DFT results

rhombohedral In1 Sn1 Te1 (R-3m, #166) by DFT (r2SCAN) => atomic volume 37.1 Å3/atom
rhombohedral C4 Nb3 Zr1(01-18) slab (R-3m, #166) by DFT (r2SCAN) => surface formation energy 1.60 J/m^2
monoclinic Fe1 Li4 O7 Si2 (Cc, #9) by r2SCAN+U => bulk modulus B0 88 GPa
monoclinic H1 Hg1 S1 (P2_1/c, #14) by r2SCAN+rVV10 => net spin moment 0.00 Bohr magnetons per atom
orthorhombic Ba1 Pd2 Sn1 (Pmmn, #59) by DFT (PBEsol) => net spin moment 0.00 Bohr magnetons per atom
tetragonal Ba3 O7 Ti2 (I4/mmm, #139) by r2SCANh => atomic volume 14.2 Å3/atom
tetragonal Ag2 Al1 Ga1 S4 (I-4, #82) by DFT (r2SCAN) => bulk modulus B0 69 GPa
monoclinic Co2 N1 Zr6 (C2/m, #12) by DFT (r2SCAN) => ρ 6.98 g/cm³, energy above the lowest-energy combination of other phases 21 meV/atom, E_coh per atom 5.96 eV atom⁻¹, N(EF) 0.76 per eV per atom
GaAl4Sb5 (Imm2) by r2SCAN+rVV10 => maximum directional lattice thermal conductivity at 300 K from the Boltzmann transport equation with r2SCAN 41.83 W/(m K)
In6ReO12 (R-3) by DFT (r2SCAN) (remark: the magnetic order is undecided) => net spin moment 0.05 Bohr magnetons per atom
monoclinic Ca3 S1 Te2 (C2/c, #15) by r2SCAN+rVV10 => a-axis lattice thermal conductivity at 300 K (r2SCAN, phonon BTE) 2.30 W/(m K), lattice thermal conductivity along the b axis at 300 K (BTE, r2SCAN) 2.07 W/(m K), c-axis phonon thermal conductivity κph at T = 300 K (Boltzmann transport equation, r²SCAN meta-GGA) 2.42 W/(m K), κ-weighted median phonon MFP (r2SCAN, BTE, 300 K) 50.9 nm, r2SCAN-BTE orientationally averaged lattice thermal conductivity at 300 K in the isotopically pure limit 2.23 W/(m K), four-phonon scattering fraction for heat-carrying modes at 300 K from the Boltzmann transport equation with r2SCAN 18.4 %
monoclinic In5 Pd2 Sc4(102) slab (P2/m, #10) by DFT (r2SCAN) => surface formation energy 1.17 J/m^2
monoclinic N3 Sc3 Zr1 (C2/m, #12), spin-orbit: if heavy by DFT (r2SCAN) => logarithmic average phonon frequency ω_log 33.8 meV, r2SCAN London penetration depth λL in the clean limit, including any SOC correction 79 nm, ξ0 (clean limit, r2SCAN + any SOC correction) 424 nm, r2SCAN Fermi-surface spread of the superconducting gap Δk, including any spin-orbit correction 172 %, λ⟨ω²⟩ (r2SCAN, with any SOC correction) 696 meV²
orthorhombic Ru1 Sb1 (Pnma, #62) by DFT (r2SCAN) => √⟨v_F²⟩ 3.25 10⁵ m/s, Drude plasma frequency for E ∥ a 3.09 eV, Drude plasma frequency for E ∥ b 4.55 eV, plasma frequency for light polarized along c 3.49 eV
monoclinic B1 Ca2 N1 (P2_1/c, #14) by DFT (r2SCAN) => E_form -0.72 eV atom⁻¹
orthorhombic Mn1 Pt1 Zn2 (Pmmn, #59) by DFT (r2SCAN) => atomic volume 14.2 Å3/atom
cubic Mg1 Ru4 Si3 (Im-3m, #229) by DFT (r2SCAN) => bulk modulus B0 252 GPa
Ag2HgSiSe2S2 (C2) by r2SCANh => calculated smallest direct gap 1.74 eV, ρ 5.76 g/cm³, energy above the lowest-energy combination of other phases 29 meV/atom
wurtzite-derived Zn3MoN4 by DD-r2SCANH with spin-orbit coupling => calculated band gap 3.46 eV
tetragonal La4 Sb2 Te1 (I4/mmm, #139) by r2SCAN+rVV10 => bulk modulus B0 57 GPa
ZrSnS3 (Pnma) by DD-r2SCANH with spin-orbit coupling => calculated band gap 1.42 eV; vs observed: band gap 1.16 eV (powder, optical measurement)
orthorhombic O3 Sn1 Tl2 (Pnma, #62) by HSE06, on the structure from r2SCANh => ion-clamped dielectric constant from the HSE06 hybrid functional 6.18
monoclinic Li2 S4 Si1 Zn1 (Pc, #7) by DFT (r2SCAN) => G 23 GPa, modulus of elasticity 60 GPa
stannite Cu2ZnGeS4 (I-42m, #121) by derived from AMSET without the carriers' screening of phonons (r2SCAN's bands fitted to HSE06's, with spin-orbit coupling), and from the phonons' Boltzmann equation (r2SCAN+rVV10) => dimensionless figure of merit at 600 K, optimised over electron concentration, with the phonon thermal conductivity scaled from 300 K 0.117